Calculated properties

MoCaO4(001) (I41/a, tetragonal), 11.1 Å film by HSE06 => calculated electronic band gap 4.81 eV [expt.: bulk MoCaO4 (I41/a): band gap = 4.76 eV (single crystal, optical absorption edge)]
wurtzite InP (P63mc), (10-10) surface, 3.6 Å film by HSE06@PBE => calculated electronic band gap 2.33 eV [expt.: InP (P63mc): band gap = 1.42 eV (nanostructure, 300 K, photoluminescence)]
NiMgO2(11-20) (R-3m, rhombohedral), 7.4 Å film by PBE => calculated electronic band gap 0.00 eV
SnHf2S6, 2D form by HSE06@PBE => calculated electronic band gap 2.01 eV
BiSbSeTe2 (R3m, rhombohedral), 2D form, 2 layers by HSE06 => calculated electronic band gap 0.68 eV
In, slab model of the (111) surface, about 10 Å thick, with Mg for the outermost In by PBEsol+D3 => calculated electronic band gap 0.00 eV
Al4AsP3 (P-43m) by HSE06 => calculated electronic band gap 1.94 eV
SnGeSi (Cm), (010) surface, 4.2 Å film, hydrogen-capped by HSE06 => calculated electronic band gap 2.55 eV
Ge3SSeTe(010) (Cm, monoclinic), 4.0 Å film by HSE06 => calculated electronic band gap 1.63 eV
monoclinic HfO2 (P21/c, monoclinic) by PBE => calculated electronic band gap 4.11 eV [expt.: band gap = 5.7 eV (monoclinic)]
rhombohedral Bi(0001) (R-3m, rhombohedral), 3.9 Å film by PBEsol => calculated electronic band gap 0.49 eV [expt.: bulk Bi (R-3m): smallest direct gap = 0.01 eV (0 K, L-point gap of a semimetal, indirect band overlap)]
V3Nb2TaN6 (P31m, trigonal) by PBEsol => calculated electronic band gap 0.00 eV
NbYO4(100) (P21, monoclinic), 15.6 Å film by PBE => calculated electronic band gap 2.82 eV [expt.: bulk NbYO4 (monoclinic fergusonite, C2/c): band gap = 4.56 eV (powder, 300 K, diffuse reflectance)]
L12 NiFe3(111), 8.3 Å film by PBE => calculated electronic band gap 0.00 eV
Al2In2BAs5(010) (Cm, monoclinic), 7.9 Å film by HSE06@PBE => calculated electronic band gap 1.47 eV
ReSTe (F-43m) by r²SCAN => calculated electronic band gap 0.31 eV